{"formula": "molybdenum chromium oxide (MoCrO6)", "sg": "Amm2", "case": "+1.2% biaxial strain in the (001) plane", "xc": "DFT (r2SCAN)", "theoretical band gap Eg [eV]": 1.57}
{"formula": "SnBiSbSe4", "case": "isolated sheet", "xc": "DFT (PBE)", "remark": "doubtful", "electron affinity [eV]": 4.98}
{"formula": "rock-salt PbTe", "sg": "Fm-3m", "case": "-1.2% uniaxial strain along [001]", "xc": "DFT-LDA", "ΔE vs. the undeformed cell [meV atom⁻¹]": 2.159, "applied uniaxial stress (σ > 0 for tension) [GPa]": -1.791}
{"formula": "Ti2CrC2N", "sg": "I4mm", "xc": "PET-OMat-S (machine-learned potential)", "average volume per atom [Å3/atom]": 9.6}
{"formula": "InBP2", "sg": "R3m", "xc": "rSCAN", "theoretical band gap Eg [eV]": 0.24}
{"formula": "cubic InP", "sg": "F-43m", "case": "-2.25% uniaxial strain along [110]", "xc": "optB88-vdW", "lowest ω_opt(Γ) (< 0 if imaginary) [cm^-1]": 287.2}
{"formula": "α-CdSO4", "sg": "Pmn21", "case": "+3% biaxial strain in the (100) plane", "lab value": "unstrained CdSO4 (Pmn21): volume 12.12 Å³/atom (diffraction)", "xc": "DFT (PBE)", "average volume per atom [Å3/atom]": 13.5}
{"formula": "CeFeRuP2", "sg": "I-4m2", "xc": "DFT (PBE)", "average volume per atom [Å3/atom]": 15.4}